{"compound": "NbRu2Al", "space_group": "Fm-3m", "system": "+1.5% biaxial strain in the (001) plane", "method": "hybrid DFT (HSE06)", "remark": "without LO-TO splitting", "highest optical phonon frequency at Γ [1/cm]": 312}
{"compound": "GaRu3", "space_group": "I4/mmm", "system": "same cell size and shape as Mn3Ga", "method": "DFT (r2SCAN)", "remark": "without LO-TO splitting", "highest optical phonon frequency at Γ [1/cm]": 262}
{"compound": "SnAu", "space_group": "Fddd", "method": "DFT-PBEsol", "remark": "without LO-TO splitting", "highest optical phonon frequency at Γ [1/cm]": 146}
{"compound": "Sn2As2Te5", "space_group": "P-3m1", "system": "+2% biaxial strain parallel to (0001), zero out-of-plane strain", "method": "rVV10", "remark": "without LO-TO splitting", "highest optical phonon frequency at Γ [1/cm]": 156}
{"compound": "Ga3InSb2As2", "space_group": "R3m", "method": "PET-OMat-S (machine-learned potential)", "remark": "without LO-TO splitting", "highest optical phonon frequency at Γ [1/cm]": 239}
{"compound": "Nb2Sn2O7", "space_group": "C2/m", "method": "DFT-PBEsol", "remark": "without LO-TO splitting", "highest optical phonon frequency at Γ [1/cm]": 807}
{"compound": "BaLi2Se2", "space_group": "P-3m1", "method": "DFT-PBEsol", "remark": "without LO-TO splitting", "highest optical phonon frequency at Γ [1/cm]": 355}
{"compound": "Al2Ru3Si", "space_group": "P4/mmm", "method": "DFT (r2SCAN)", "remark": "without LO-TO splitting", "highest optical phonon frequency at Γ [1/cm]": 370}
{"compound": "GeSi3", "space_group": "I-42d", "system": "-1.5% uniaxial strain along [100]", "method": "DFT-PBEsol", "remark": "without LO-TO splitting", "highest optical phonon frequency at Γ [1/cm]": 497, "measured": "Si0.75Ge0.25 (diamond-type random alloy, Fd-3m): highest zone-centre phonon 502 cm⁻¹ (film, 300 K, Raman scattering)"}
{"compound": "KSbTe2", "space_group": "R3m", "method": "PET-OMat-S (machine-learned potential)", "remark": "without LO-TO splitting", "highest optical phonon frequency at Γ [1/cm]": 150}
{"compound": "Cd4ZnS4Te", "space_group": "I-4m2", "method": "PET-MAD-S 1.6 (machine-learned potential)", "remark": "without LO-TO splitting", "highest optical phonon frequency at Γ [1/cm]": 286}
{"compound": "TaLaBa2O6", "space_group": "I4/m", "method": "DFT (r2SCAN)", "remark": "without LO-TO splitting", "highest optical phonon frequency at Γ [1/cm]": 788}
{"compound": "Zn4WTi", "space_group": "P4/mmm", "method": "hybrid DFT (HSE06)", "remark": "without LO-TO splitting", "highest optical phonon frequency at Γ [1/cm]": 228}
{"compound": "LaFBr2", "space_group": "P63/mmc", "system": "-1.5% uniaxial strain along [11-20]", "method": "rVV10", "remark": "without LO-TO splitting", "highest optical phonon frequency at Γ [1/cm]": 315}
{"compound": "Ti2Co", "space_group": "I4/mcm", "method": "DFT-PBEsol", "remark": "without LO-TO splitting", "highest optical phonon frequency at Γ [1/cm]": 296}
{"compound": "Zr4PdLi", "space_group": "P4/mmm", "method": "DFT (r2SCAN)", "remark": "without LO-TO splitting", "highest optical phonon frequency at Γ [1/cm]": 366}
{"compound": "Zn3Hg3Se4Te2", "space_group": "Cm", "system": "pressurized to 0.5 GPa", "method": "DFT (r2SCAN)", "remark": "without LO-TO splitting", "highest optical phonon frequency at Γ [1/cm]": 208}
{"compound": "WAl2O6", "space_group": "P-31m", "system": "biaxial ε∥ = -2.4%, (0001) plane", "method": "DFT (r2SCAN)", "remark": "without LO-TO splitting", "highest optical phonon frequency at Γ [1/cm]": 910}
{"compound": "silica", "space_group": "Ibam", "system": "biaxial ε∥ = -3.6%, (010) plane", "method": "r²SCAN+D4", "remark": "without LO-TO splitting", "highest optical phonon frequency at Γ [1/cm]": 1258, "measured": "unstrained SiO2 (P42/mnm): highest zone-centre phonon 966.2 cm⁻¹ (Raman)"}
{"compound": "LuMoO4F", "space_group": "P-1", "method": "hybrid DFT (HSE06)", "remark": "without LO-TO splitting", "highest optical phonon frequency at Γ [1/cm]": 1008}
{"compound": "Zn2PtSrSi", "space_group": "I4mm", "method": "DFT-PBEsol", "remark": "without LO-TO splitting", "highest optical phonon frequency at Γ [1/cm]": 341}
{"compound": "NbOCl2Br", "space_group": "C2/m", "system": "pressurized to 4 GPa", "method": "r²SCAN+D3(BJ)", "remark": "without LO-TO splitting", "highest optical phonon frequency at Γ [1/cm]": 423}
{"compound": "Ni2B", "space_group": "I4/mcm", "system": "+1.2% uniaxial strain along [001]", "method": "PET-OMAD-S (machine-learned potential)", "remark": "without LO-TO splitting", "highest optical phonon frequency at Γ [1/cm]": 494}
{"compound": "aluminum monosulfide", "space_group": "P6_3/mmc", "system": "pressurized to 6 GPa", "method": "HSE06+D3", "remark": "without LO-TO splitting", "highest optical phonon frequency at Γ [1/cm]": 544}